{"formula": "BiPtHf", "sg": "I4mm, no. 107", "xc": "SevenNet-0 (machine-learned potential)", "bulk modulus [GPa]": 93}
{"formula": "In4Au3AgN4I4", "sg": "C2, no. 5", "xc": "PET-MAD-S 1.6 (machine-learned potential)", "bulk modulus [GPa]": 57}
{"formula": "SrBa", "sg": "Pm-3m, no. 221", "xc": "PBE+D4", "bulk modulus [GPa]": 9}
{"formula": "Al2NiRu", "sg": "P4/mmm, no. 123", "xc": "SevenNet-0 (machine-learned potential)", "bulk modulus [GPa]": 220}
{"formula": "GaScAl2Mg6O12", "sg": "Pm, no. 6", "xc": "MACE-MPA-0 (machine-learned potential)", "bulk modulus [GPa]": 143}
{"formula": "PtS (platinum(II) sulfide)", "sg": "P4_2/mmc, no. 131", "xc": "vdW-DF2", "bulk modulus [GPa]": 106}
{"formula": "AlInO3", "sg": "C2/m, no. 12", "xc": "SevenNet-0+D3(BJ) (machine-learned potential)", "bulk modulus [GPa]": 145}
{"formula": "W3MoSeS5Te2", "sg": "Pm", "xc": "PET-OMat-S+D3(BJ) (machine-learned potential)", "bulk modulus [GPa]": 54}
{"formula": "Cs2CdHgF6", "sg": "Fm-3m", "xc": "DFT-PBE", "bulk modulus [GPa]": 51}
{"formula": "SnSi7C8", "sg": "F-43m, no. 216", "xc": "GFN1-xTB (tight binding)", "bulk modulus [GPa]": 198}
{"formula": "Al2Fe4NbTa", "sg": "R-3m, no. 166", "xc": "MACE-MPA-0 (machine-learned potential)", "bulk modulus [GPa]": 242}
{"formula": "Li2Ge2TaNbO10", "sg": "P21/m", "xc": "SevenNet-l3i5 (machine-learned potential)", "bulk modulus [GPa]": 96}
{"formula": "AlGa3In2As5P", "sg": "Cm, no. 8", "xc": "MACE-MPA-0 (machine-learned potential)", "bulk modulus [GPa]": 61}
{"formula": "Ag3LiBr4", "sg": "C2/m, no. 12", "xc": "DFT-PBE", "bulk modulus [GPa]": 34}
{"formula": "Li", "sg": "Fm-3m", "xc": "DFT-PBE", "bulk modulus [GPa]": 14, "experimental value": "Li (Im-3m): bulk modulus = 11.6 GPa (300 K)"}
{"formula": "β-cobalt", "xc": "DFT (LDA)", "bulk modulus [GPa]": 269, "experimental value": "bulk modulus = 182 GPa (300 K)"}
{"formula": "PtCs2ClF5", "sg": "I4mm, no. 107", "xc": "DFT-PBEsol", "bulk modulus [GPa]": 14}
{"formula": "CuZnMg2O4", "sg": "Pm, no. 6", "xc": "MACE-MPA-0 (machine-learned potential)", "bulk modulus [GPa]": 105}
{"formula": "ZrHf2S4Se2", "sg": "C2/m, no. 12", "xc": "PBE+D3(BJ)", "bulk modulus [GPa]": 38}
{"formula": "HfSnSiGeO8", "sg": "I-4m2", "xc": "MACE-MPA-0 (machine-learned potential)", "bulk modulus [GPa]": 198}
{"formula": "PdTiSi2", "sg": "P2_1/m, no. 11", "xc": "PET-OMat-S (machine-learned potential)", "bulk modulus [GPa]": 138}
{"formula": "In2Al5ScN8", "sg": "P2/m, no. 10", "xc": "MACE-MPA-0 (machine-learned potential)", "bulk modulus [GPa]": 221}
{"formula": "SnSiGe2", "sg": "Cm, no. 8", "xc": "PET-OMAD-S (machine-learned potential)", "bulk modulus [GPa]": 56}
{"formula": "ZrHfSc3YO10", "sg": "Cm, no. 8", "xc": "SevenNet-0 (machine-learned potential)", "bulk modulus [GPa]": 149}
{"formula": "CuAl", "sg": "P4/mmm, no. 123", "xc": "DFT-r2SCAN", "bulk modulus [GPa]": 128}
{"formula": "Si6Ge3CSn2", "sg": "P1", "xc": "PET-OMat-S (machine-learned potential)", "bulk modulus [GPa]": 75}
{"formula": "BaSrZr2O6", "sg": "I-42m", "xc": "rigid-ion Morse (force field)", "bulk modulus [GPa]": 158}
{"formula": "Ga3InSe4", "sg": "Pm, no. 6", "xc": "PBE+D3(BJ)", "bulk modulus [GPa]": 30}
{"formula": "SnGeSi2O8", "sg": "Immm", "xc": "MACE-MPA-0 (machine-learned potential)", "bulk modulus [GPa]": 233}
{"formula": "ZrSiN2F2", "sg": "Fdd2, no. 43", "xc": "DFT-PBEsol", "bulk modulus [GPa]": 144}
{"formula": "Al4AsP3", "sg": "P-43m, no. 215", "xc": "DFT-PBE", "bulk modulus [GPa]": 79}
{"formula": "Sn3Cd2O8", "sg": "C2/m, no. 12", "xc": "MACE-MPA-0 (machine-learned potential)", "bulk modulus [GPa]": 105}